DFT results

[DFT-PBE] Ti6AlSiC4 in P-6m2, at 4 GPa: near-Fermi-level density of states (DOS, window half-width ≈ 0.4 eV) = 0.310 states/eV per atom
[DFT-PBEsol] LaBi2 in Cmce, no. 64, +2% equibiaxial strain in (010), other strain components zero (remark: doubtful): near-Fermi-level density of states (DOS, window half-width ≈ 0.4 eV) = 0.459 states/eV per atom
[rSCAN] TiMo2ReS8 in Imm2, no. 44, uniaxial strain ∥ [100]: +1%: near-Fermi-level density of states (DOS, window half-width ≈ 0.4 eV) = 0.166 states/eV per atom
[optB88-vdW] Hf2TiN3 in C2/m, no. 12: near-Fermi-level density of states (DOS, window half-width ≈ 0.4 eV) = 0.366 states/eV per atom
[DFT (r2SCAN)] CoNiSi4 in R-3m, no. 166: near-Fermi-level density of states (DOS, window half-width ≈ 0.4 eV) = 0.166 states/eV per atom
[DFT-PBEsol] Co3InN in Pm-3m, spins ferromagnetic: near-Fermi-level density of states (DOS, window half-width ≈ 0.4 eV) = 0.798 states/eV per atom, spin polarisation near the Fermi level = -37.26 %, max. atomic spin moment m_s = 0.858 μ_B
[DFT (LDA)] Cu2SSe in R-3m: near-Fermi-level density of states (DOS, window half-width ≈ 0.4 eV) = 0.498 states/eV per atom
[DFT-PBE] Mo2CoNiP2 in P-62m, no. 189, applied [0001]–[1-100] shear of +3% (remark: doubtful: the average over energy may be far from the value at the Fermi level itself, and can even change the other way): near-Fermi-level density of states (DOS, window half-width ≈ 0.4 eV) = 0.637 states/eV per atom
[DFT-PBE] TiFe6Ge6 in P6/mmm, no. 191: near-Fermi-level density of states (DOS, window half-width ≈ 0.4 eV) = 0.891 states/eV per atom, spin polarisation near the Fermi level = -17.48 %, max. atomic spin moment m_s = 1.874 μ_B; vs measured: ordered moment 1.68 μB (for Fe, 2 K, powder neutron diffraction)
[DFT-PBEsol] TiTa3Co8 in P-4m2, no. 115, biaxial ε_∥ = -1%, (001) plane: near-Fermi-level density of states (DOS, window half-width ≈ 0.4 eV) = 1.382 states/eV per atom, spin polarisation near the Fermi level = -9.57 %, max. atomic spin moment m_s = 0.297 μ_B, average in-plane normal stress (+ tensile, − compressive) = -4.427 GPa
[WC] Co8SiGe3 in P-6m2, no. 187: near-Fermi-level density of states (DOS, window half-width ≈ 0.4 eV) = 1.261 states/eV per atom
[DFT-PBE] MnNi3O4 in P2/m, no. 10: near-Fermi-level density of states (DOS, window half-width ≈ 0.4 eV) = 0.353 states/eV per atom, max. atomic spin moment m_s = 4.145 μ_B
[DFT-PBE] Hf3Mo3CN5 in P3m1, no. 156: near-Fermi-level density of states (DOS, window half-width ≈ 0.4 eV) = 0.498 states/eV per atom
[RPBE] Sb2TaReO8 in I-4, no. 82: near-Fermi-level density of states (DOS, window half-width ≈ 0.4 eV) = 0.273 states/eV per atom, spin polarisation near the Fermi level = 4.19 %, max. atomic spin moment m_s = 0.637 μ_B
[DFT-PBEsol] Na5LiSe6 in P-62m, no. 189, uniaxial [001] strain of +1.6%, laterally clamped: near-Fermi-level density of states (DOS, window half-width ≈ 0.4 eV) = 0.280 states/eV per atom, strain energy E_s = 0.801 meV atom⁻¹, longitudinal stress in uniaxial tension (+) or compression (−) = 0.710 GPa
[DFT-PBE] HfTiZr2Se8 in C222, no. 21: near-Fermi-level density of states (DOS, window half-width ≈ 0.4 eV) = 0.234 states/eV per atom
[DFT (LDA)] TiMoCN in Cm, no. 8, biaxial ε_∥ = -1.2%, (001) plane: near-Fermi-level density of states (DOS, window half-width ≈ 0.4 eV) = 0.376 states/eV per atom, strain energy E_s = 5.627 meV atom⁻¹, average in-plane normal stress (+ tensile, − compressive) = -7.388 GPa
[LAK] Ni4GeSi in Pmn21: near-Fermi-level density of states (DOS, window half-width ≈ 0.4 eV) = 0.412 states/eV per atom
[SCAN] Ti4CoAl7 in Imm2, no. 44: near-Fermi-level density of states (DOS, window half-width ≈ 0.4 eV) = 0.574 states/eV per atom
[PW91] Hf2Ti2AlN3 in P-3m1, no. 164: near-Fermi-level density of states (DOS, window half-width ≈ 0.4 eV) = 0.288 states/eV per atom
[DFT-PBEsol] W3SnS7Se in P3m1, no. 156: near-Fermi-level density of states (DOS, window half-width ≈ 0.4 eV) = 0.088 states/eV per atom
[DFT-PBEsol] Ti3ZrNb2N6 in P3m1: near-Fermi-level density of states (DOS, window half-width ≈ 0.4 eV) = 0.430 states/eV per atom
[WC] PtPd2 in Fmmm, no. 69 (remark: doubtful): near-Fermi-level density of states (DOS, window half-width ≈ 0.4 eV) = 1.560 states/eV per atom
[DFT-PBEsol] Pb3Si5C4 in P3m1, no. 156, at a pressure of 8 GPa: near-Fermi-level density of states (DOS, window half-width ≈ 0.4 eV) = 0.197 states/eV per atom
[DFT (r2SCAN)] Ti4TaW3C4 in Cm, +3% biaxial strain in the (001) plane, other dimensions held: near-Fermi-level density of states (DOS, window half-width ≈ 0.4 eV) = 0.654 states/eV per atom, strain energy E_s = 33.84 meV atom⁻¹, average in-plane normal stress (+ tensile, − compressive) = 13.23 GPa
[SCAN] Ti8Si5Ge3 in Pm, no. 6, biaxial ε_∥ = +2%, (001) plane: near-Fermi-level density of states (DOS, window half-width ≈ 0.4 eV) = 0.541 states/eV per atom
[DFT-PBEsol] pyrite-type PdSb2: near-Fermi-level density of states (DOS, window half-width ≈ 0.4 eV) = 0.337 states/eV per atom
[revPBE] Co3IrSiGe in Pm: near-Fermi-level density of states (DOS, window half-width ≈ 0.4 eV) = 0.897 states/eV per atom, spin polarisation near the Fermi level = -25.43 %, max. atomic spin moment m_s = 1.019 μ_B
[DFT-PBE] Ti2VC2Si in P63mc: near-Fermi-level density of states (DOS, window half-width ≈ 0.4 eV) = 0.417 states/eV per atom
[DFT-PBEsol] B2NAs in Pm, no. 6, applied [001]–[010] shear of +4.5%: near-Fermi-level density of states (DOS, window half-width ≈ 0.4 eV) = 0.139 states/eV per atom, strain energy E_s = 9.197 meV atom⁻¹, shear stress = 6.444 GPa
[DFT-PBE] CoNi3Cu8 in Pm-3m, no. 221: near-Fermi-level density of states (DOS, window half-width ≈ 0.4 eV) = 0.877 states/eV per atom, spin polarisation near the Fermi level = -24.76 %, max. atomic spin moment m_s = 1.628 μ_B
[DFT (r2SCAN)] thiospinel CoNi2S4 in Fd-3m, +2% biaxial strain in the (100) plane: near-Fermi-level density of states (DOS, window half-width ≈ 0.4 eV) = 0.516 states/eV per atom, strain energy E_s = 7.743 meV atom⁻¹, average in-plane normal stress (+ tensile, − compressive) = 4.303 GPa